Crystal  Symmetry  System  Theory  Remark  Result  experiment
Cu  -  (111)-oriented film, thickness of about 10 Å, with substitution of the outermost Cu by Pd  DFT-PBEsol  -  calculated band gap 0.00 eV  -
HfTi2  C2/m  -  r2SCAN+D3(BJ)-ATM+SOC  -  density of states within about 0.2 eV of the Fermi level 0.950 states/eV per atom  -
YScInN$_{3}$  I4mm, tetragonal  point defect v$_{\mathrm{Sc}}^{×}$, 30 atoms/cell  r2SCAN+rVV10  doubtful: the moment doesn't fit the electron count, so bands are partly filled on this k-mesh  net spin moment of the cell 2.556 μB; largest spin moment on one atom 0.340 μB  -
ordered AlP$_{0.25}$As$_{0.75}$  Pmm2, orthorhombic  point defect Ge$_{\mathrm{As}}$ (site 2 of 2), substituted fraction x = 1/12  DFT (r2SCAN)  -  lattice constant a 3.976 Å; lattice constant b 7.977 Å; lattice constant c 5.628 Å; mean distance from the doped site to its 4 nearest neighbours 2.448 Å; change in volume per atom 0.322 %  -
Al$_{3}$P$_{2}$As  Imm2, orthorhombic  point defect Sn$_{\mathrm{Al}}$ (next to 2 As and 2 P), substituted fraction x = 1/15  PET-OMat-S (machine-learned potential)  -  substitution energy 1.36 eV  -
Ca$_{3}$Cu$_{2}$O$_{4}$Cl$_{2}$  I4/mmm, tetragonal  (101) slab, film 7.6 angstroms in thickness  DFT (r2SCAN)  -  work function 5.40 eV  -
Ba$_{2}$S$_{3}$  I4$_{1}$md, tetragonal  (110) slab, film 6.2 angstroms in thickness  hybrid DFT (HSE06)  -  calculated smallest direct gap 2.704 eV  -
c-BP  -  (110) slab, film 8.0 angstroms in thickness  WC  -  calculated smallest direct gap 1.095 eV  BP (F-43m): smallest direct gap 4.25 eV (film, photo- and electroreflectance)